Computed values

Within DFT-LDA, orthorhombic CaIrIn2 in Cmcm, #63 (on the lattice of SrIrIn2) is found to have a density of states within about 0.2 eV of the Fermi level of 0.561 states/eV per atom.
As measured, unstrained PbO (P4/nmm) has a smallest direct gap of 2.84 eV (300 K, optical absorption). β-PbO in Pbcm, #57 (+1.6% uniaxial strain along [001]) was studied in DFT-LDA, where its calculated smallest direct gap equals 2.415 eV.
Within DFT (PBEsol), tetragonal Ca2GaTaO6 in I4/m, #87 (remark: doubtful) is found to have a hole mass (harmonic mean over directions) of 2.279 m_e.
HfRhAgSn in F-43m was studied in DFT (PBEsol), where its volume equals 17.5 Å³ per atom.
Within r²SCAN+rVV10, KLiCrO4 in I-4 (remark: doubtful) is found to have a hole mass (harmonic mean over directions) of 5.656 m_e.
Within revTPSS, Cs2Te5 in C2/m is found to have a calculated band gap of 0.59 eV.
monoclinic K2InGaSb2 in Cm, #8 was studied in DFT-LDA, where its formation energy equals -0.37 eV per atom.
Within DFT (PBEsol), B2 RuAl in Pm-3m (+4.5% shear strain between [001] and [110]) is found to have a density of states within about 0.2 eV of the Fermi level of 0.778 states/eV per atom, a mean Fermi velocity of 5.616 10⁵ m/s, an energy relative to the unstrained cell of 11.70 meV/atom and a shear stress of 6.291 GPa.
Experimentally, TaO2 (P42/mnm) has a band gap of 0.3 eV (film, spectroscopic ellipsometry). Within v2-sregTM, TaO2 in I41/amd is found to have a calculated band gap of 0.00 eV.
Measurements on unstrained MgCN2 (R-3m) find a = 3.273, c = 14.128 Å (powder X-ray diffraction). rhombohedral MgCN2 in R-3m, #166 (-0.5% biaxial strain in the (11-20) plane) was studied in HSE06 hybrid DFT, where its lattice constant c equals 14.02 Å, its density equals 2.463 g/cm³, its mean distance to the nearest neighbour equals 1.461 Å, its shortest distance from Mg to its first shell of neighbours equals 2.189 Å, its longest distance from Mg to its first shell of neighbours equals 2.199 Å and its strain normal to the (11-20) plane equals 0.353 %.
VRu7 in Fm-3m was studied in HISS (remark: doubtful), where its density of states within about 0.2 eV of the Fermi level equals 0.642 states/eV per atom.
Within HSE06 hybrid DFT, monoclinic Ag2HgSiSeTe3 in Cm, #8 is found to have a mean electron effective mass of 0.11 electron masses.
BaCaPb in P4/nmm was studied in r2SCAN meta-GGA, where its elastic Debye temperature equals 168.6 K.
Within DFT (PBEsol), tetragonal Pd9CuSn2 in P4/mmm, #123 is found to have a volume of 15.1 Å³ per atom.
Within evGW@r²SCAN, monoclinic CsVCl6 in C2/m, #12 is found to have a calculated band gap of 4.57 eV.
Ga5N3PAs in Imm2 was studied in r2SCAN meta-GGA, where its formation energy equals -0.36 eV per atom.
Within r2SCAN meta-GGA, tetragonal Li4UO5 in I4/m, #87 (+2.25% biaxial strain in the (001) plane) (remark: without LO-TO splitting) is found to have a highest zone-center phonon frequency of 704 cm⁻¹.
Within HSE06 hybrid DFT, monoclinic AlGa3Sn4Se4 in Pm, #6 is found to have a calculated band gap of 0.00 eV.
Within BLYP, tetragonal Rh4CuAl5 in P4/mmm, #123 (-1.2% biaxial strain in the (001) plane) is found to have an energy relative to the unstrained cell of 3.573 meV/atom and a mean in-plane stress, positive in tension of -3.394 GPa.
Within DFT-LDA, Li4Sc3InTe8 in C2/m (remark: doubtful: it includes the strain energy of another functional's geometry) is found to have a formation energy of -1.01 eV per atom.
Ti2Mo5 in C2/m was studied in EAM (force field), where its lowest optical phonon at the zone centre (negative if imaginary) equals 136.1 cm⁻¹.
Within AM05, trigonal Zr3CrAl2C2 in P3m1, #156 is found to have a density of states within about 0.2 eV of the Fermi level of 0.495 states/eV per atom, a spin polarisation near the Fermi level of 0.41 % and a largest spin moment on one atom of 1.147 μB.
tetragonal Mn4Co5 in I4/mmm, #139 (+3.6% uniaxial strain along [100], other dimensions held) was studied in HSE06 hybrid DFT, where its calculated band gap equals 0.00 eV.
orthorhombic W2CoPt in Pmmm, #47 (on the lattice of W2IrPt) was studied in WC, where its net magnetic moment equals 0.08 μB per atom.